According to SevenNet-l3i5 (machine-learned potential), Au2In [P6_3/mmc, hexagonal] (remark: without LO-TO splitting) has a top zone-centre optical mode of 134 cm^-1.
At the PBEsol level, cubic PbZrO3 [Pm-3m] (at 8 GPa) (remark: without LO-TO splitting) shows a top zone-centre optical mode of 619 cm^-1.
At the SevenNet-l3i5 (machine-learned potential) level, CaHfO2S [P4/mmm, tetragonal] (at a pressure of 3 GPa) (remark: without LO-TO splitting) shows a top zone-centre optical mode of 516 cm^-1.
At the PBEsol level, LiPSe2 [Cm, monoclinic] (remark: without LO-TO splitting) shows a top zone-centre optical mode of 392 cm^-1.
According to PET-OMat-S (machine-learned potential), B2 AlCo [Pm-3m, cubic] (-1% (001) biaxial strain) (remark: without LO-TO splitting) has a top zone-centre optical mode of 332 cm^-1.
According to PBE+D3(BJ), MoSeTe [P6_3mc, hexagonal] ((0001) in-plane biaxial strain of +1%, no out-of-plane cell relaxation) (remark: without LO-TO splitting) has a top zone-centre optical mode of 318 cm^-1.
At the PBE level, ordered PbS0.75Se0.25 [Cmmm, orthorhombic] (+1.5% (001) biaxial strain) (remark: without LO-TO splitting) shows a top zone-centre optical mode of 208 cm^-1.
At the MACE-MPA-0 (machine-learned potential) level, As2Fe2LiZn [P4mm, tetragonal] (remark: without LO-TO splitting) shows a top zone-centre optical mode of 387 cm^-1.
According to PBEsol, 6H-SiC [P63mc] (started as P63mc (form 2)) (remark: without LO-TO splitting) has a top zone-centre optical mode of 931 cm^-1. When SiC (3C (zinc blende), F-43m) is measured, the highest zone-centre phonon is 797.5 cm⁻¹ (292 K, FTIR reflectance).
According to PBEsol, ordered NbAs0.5P0.5 [P-6m2, hexagonal] (remark: without LO-TO splitting) has a top zone-centre optical mode of 370 cm^-1.
According to PET-OMAD-S (machine-learned potential), Si [Ia-3] (remark: without LO-TO splitting) has a top zone-centre optical mode of 464 cm^-1. Experimentally, Si (diamond cubic, Fd-3m) has a highest zone-centre phonon of 520 cm⁻¹ (single crystal, micro-Raman).
According to vdW-DF-C09, BiLi3 [P6_3/mmc, hexagonal] (remark: without LO-TO splitting) has a top zone-centre optical mode of 414 cm^-1.
According to Tersoff (force field), SiGe5 [I-4m2] (at 1.5 GPa) (remark: without LO-TO splitting) has a top zone-centre optical mode of 443 cm^-1.
According to WC, Cd2PbSSe2 [P-3m1, trigonal] (remark: without LO-TO splitting) has a top zone-centre optical mode of 219 cm^-1.
According to r²SCAN, Au3In [Pm-3m, cubic] (remark: without LO-TO splitting) has a top zone-centre optical mode of 131 cm^-1.
According to PBE, B8 AlP ((0001) in-plane biaxial strain of +1%, no out-of-plane cell relaxation) (remark: without LO-TO splitting) has a top zone-centre optical mode of 431 cm^-1.
At the MACE-MPA-0 (machine-learned potential) level, rock salt CZr (remark: without LO-TO splitting) shows a top zone-centre optical mode of 359 cm^-1. Experiment gives CZr (Fm-3m) a zone-centre TO phonon of 13 THz (zone-centre optical mode, TO and LO not distinguished).
According to PBEsol, ordered In0.5Ga0.5As [P3m1, trigonal] (remark: without LO-TO splitting) has a top zone-centre optical mode of 244 cm^-1.
At the EAM (force field) level, Co3CuNi4 [P2/m, monoclinic] (remark: without LO-TO splitting) shows a top zone-centre optical mode of 318 cm^-1.
At the rigid-ion Morse (force field) level, ordered Zn2Sn0.5Si0.5O4 [I-4, tetragonal] (remark: without LO-TO splitting) shows a top zone-centre optical mode of 846 cm^-1.
According to MACE-MPA-0 (machine-learned potential), C3N3NbTi5 [P3m1, trigonal] (remark: without LO-TO splitting) has a top zone-centre optical mode of 653 cm^-1.
At the PBE level, AlBP2 [P-4m2, tetragonal] (remark: without LO-TO splitting) shows a top zone-centre optical mode of 656 cm^-1.
According to rev-vdW-DF2, CoN2 [P-3m1, trigonal] (remark: without LO-TO splitting) has a top zone-centre optical mode of 530 cm^-1.
At the GFN1-xTB (tight binding) level, ordered In0.75Al0.25N [Cm, monoclinic] (remark: without LO-TO splitting) shows a top zone-centre optical mode of 464 cm^-1.
At the PET-OMat-S (machine-learned potential) level, Co2NiSi6 [I4/mmm] (-1.2% biaxial strain in the (001) plane) (remark: without LO-TO splitting) shows a top zone-centre optical mode of 383 cm^-1.
According to PBE+D3(BJ), Br4CuGa [P2/m, monoclinic] (remark: without LO-TO splitting) has a top zone-centre optical mode of 200 cm^-1.
According to MACE-MPA-0 (machine-learned potential), Pb6C5 [C2/m] (remark: without LO-TO splitting) has a top zone-centre optical mode of 355 cm^-1.
At the PET-OMat-S+D3(BJ) (machine-learned potential) level, ordered Mg0.5Cd0.5SnAs2 [I-4, tetragonal] (remark: without LO-TO splitting) shows a top zone-centre optical mode of 291 cm^-1.
According to PET-OMat-S (machine-learned potential), Li2Sc2Sn [P4/mbm, tetragonal] (remark: without LO-TO splitting) has a top zone-centre optical mode of 465 cm^-1.
According to PBEsol, hexagonal close-packed Mg ((10-10) in-plane biaxial strain of +3%, no out-of-plane cell relaxation) (remark: without LO-TO splitting) has a top zone-centre optical mode of 230 cm^-1. When unstrained Mg (hcp, P63/mmc) is measured, the highest zone-centre phonon is 7.23 THz, or 241 cm⁻¹ (290 K, Γ3+ mode, from force-constant fit to measured phonon data).
According to PBE, ZrTiO4 [I-4m2] (remark: without LO-TO splitting) has a top zone-centre optical mode of 635 cm^-1. As measured, ZrTiO4 (zirconium titanate, Zr/Ti disordered, Pbcn) has a highest zone-centre phonon of 790 cm⁻¹ (powder, Raman spectroscopy).
According to PBEsol, Li6O2ClBr [P4/mmm] (-1% biaxial strain in the (001) plane) (remark: without LO-TO splitting) has a top zone-centre optical mode of 554 cm^-1.